Simulation summary

## KLiIn2Se4 (space group No. 82)
r2SCAN results
static dielectric constant: 9.5

## BaCaMgAu2 (space group I-4m2)
MS2 results
theoretical band gap: 0.00 eV

## C54 TiSi2 (space group Fddd), -3.6% biaxial strain in the (001) plane
MACE-MPA-0 (machine-learned potential) results
energy relative to the unstrained cell: 35.12 meV/atom
mean in-plane stress, positive in tension: -12.62 GPa

## MoTeS4 (space group No. 10), +3% equibiaxial strain in (100)
OFR2 results
net magnetic moment: 0.33 μB per atom

## PtPdNi4 (space group No. 216)
r2SCAN results
volume: 12.1 Å³ per atom

## Pt3Al (space group Pm-3m), -1.2% biaxial strain in the (001) plane
r2SCAN results
density of states within about 0.2 eV of the Fermi level: 0.640 states/eV per atom
mean Fermi velocity: 4.063 10⁵ m/s
energy relative to the unstrained cell: 4.918 meV/atom
mean in-plane stress, positive in tension: -4.556 GPa

## Ag4Cl3Br (space group No. 121), +1.5% uniaxial strain parallel to [001]
r2SCAN results
theoretical smallest direct gap: 1.607 eV

## TaP (space group I41md), -0.8% biaxial strain in the (001) plane
vdW-DF2 results
energy relative to the unstrained cell: 2.456 meV/atom
mean in-plane stress, positive in tension: -2.904 GPa

## Hf2ZrTi3N6 (space group No. 12), +1.6% uniaxial strain parallel to [100]
HSE03+SOC results
theoretical band gap: 0.00 eV

## Na2BaSrAs2 (space group P-4m2)
PBEsol results
remark: without LO-TO splitting
highest zone-center phonon frequency: 175 cm⁻¹

## ScCuOTe (space group No. 129)
PBEsol results
theoretical smallest direct gap: 0.942 eV

## MoSi2-type Zr2Pd (space group No. 139), +4.5% [110]/[001] shear strain
r2SCAN results
lowest optical phonon at the zone centre (negative if imaginary): 104.6 cm⁻¹

## ZnTe (zinc telluride) (space group No. 181), -1.2% equibiaxial strain in (11-20)
PBEsol results
energy relative to the unstrained cell: 2.553 meV/atom
mean in-plane stress, positive in tension: -1.269 GPa

## Cd2HgZnSe3S (space group No. 25), -2.4% equibiaxial strain in (001)
PBEsol results
lowest optical phonon at the zone centre (negative if imaginary): 20.13 cm⁻¹

## Ni6GeAs (space group No. 123)
PBEsol results
bulk modulus: 215 GPa

## ZnPd2Cu (space group No. 225)
HSE06 results
lowest optical phonon at the zone centre (negative if imaginary): 154.8 cm⁻¹

## Zr2NbC (space group P-6m2)
SevenNet-0 (machine-learned potential) results
shear modulus (Hill average): 34.06 GPa
Young's modulus (Hill average): 93.34 GPa
elastic constant C11: 224.9 GPa
elastic constant C12: 121.0 GPa
elastic constant C13: 81.64 GPa
elastic constant C33: 128.9 GPa

## Cd5PbS4Se2 (space group No. 156)
r2SCAN results
volume: 28.0 Å³ per atom

## VRuCoSi3 (space group No. 160), -2% equibiaxial strain in (0001)
SevenNet-0 (machine-learned potential) results
volume: 14.3 Å³ per atom

## MgYScHfO6 (space group No. 146), -1.2% equibiaxial strain in (0001)
PBEsol results
volume: 11.9 Å³ per atom

## SnGeO4 (space group No. 47), +3% uniaxial strain parallel to [100]
rigid-ion Morse (force field) results
lowest optical phonon at the zone centre (negative if imaginary): 50.85 cm⁻¹

## delafossite copper indium oxide (space group No. 166), +1% uniaxial strain parallel to [0001]
r²SCANh results
theoretical smallest direct gap: 2.097 eV

## MgPt6Sn (space group No. 123), lattice parameters set to MgPt6Al values
LDA results
density of states within about 0.2 eV of the Fermi level: 0.618 states/eV per atom

## InGa3Te2Se2 (space group No. 160)
rVV10 results
remark: without LO-TO splitting
highest zone-center phonon frequency: 265 cm⁻¹

## Zr4Ni4AlGaSb2 (space group I-4)
r2SCAN results
remark: doubtful
hole mass (harmonic mean over directions): 1.383 m_e

## C4N6 (space group No. 64), at a pressure of 4 GPa
CAM-B3LYP results
theoretical band gap: 6.08 eV

## Ti3TaAl2C2 (space group No. 156)
vdW-DF-cx results
volume: 13.8 Å³ per atom

## WMoRh2 (space group No. 139)
PBEsol results
resistivity times mean free path, ρλ (mean over directions): 7.530 10⁻¹⁶ Ω m²
resistivity times mean free path, ρλ (in the basal plane): 7.339 10⁻¹⁶ Ω m²
resistivity times mean free path, ρλ (along c): 7.942 10⁻¹⁶ Ω m²
Poisson's ratio (Hill average): 0.272
longitudinal speed of sound in a polycrystal: 6.155 km/s
transverse speed of sound in a polycrystal: 3.443 km/s

## Zn2SeTe (space group P4/mmm)
HSE06 results
theoretical band gap: 0.00 eV
experimental value: ZnSe0.5Te0.5 (alloy, F-43m): band gap 2.3 eV

## beta-gallium(II) selenide (space group No. 194), at a pressure of 0.5 GPa
evGW@r²SCAN results
theoretical band gap: 2.19 eV
experimental value: GaSe (P63/mmc) at ambient pressure: band gap 2.01 eV (295 K, photoluminescence peak)

## Li2Hg2PSb (space group No. 160)
HSE06 results
theoretical band gap: 0.00 eV

## Mg3HgS4 (space group No. 215), at a pressure of 1 GPa
PET-MAD-S 1.6 (machine-learned potential) results
mean lattice thermal conductivity at 300 K: 5.734 W/(m K)
mean lattice thermal conductivity at 300 K with a single isotope of each element: 5.867 W/(m K)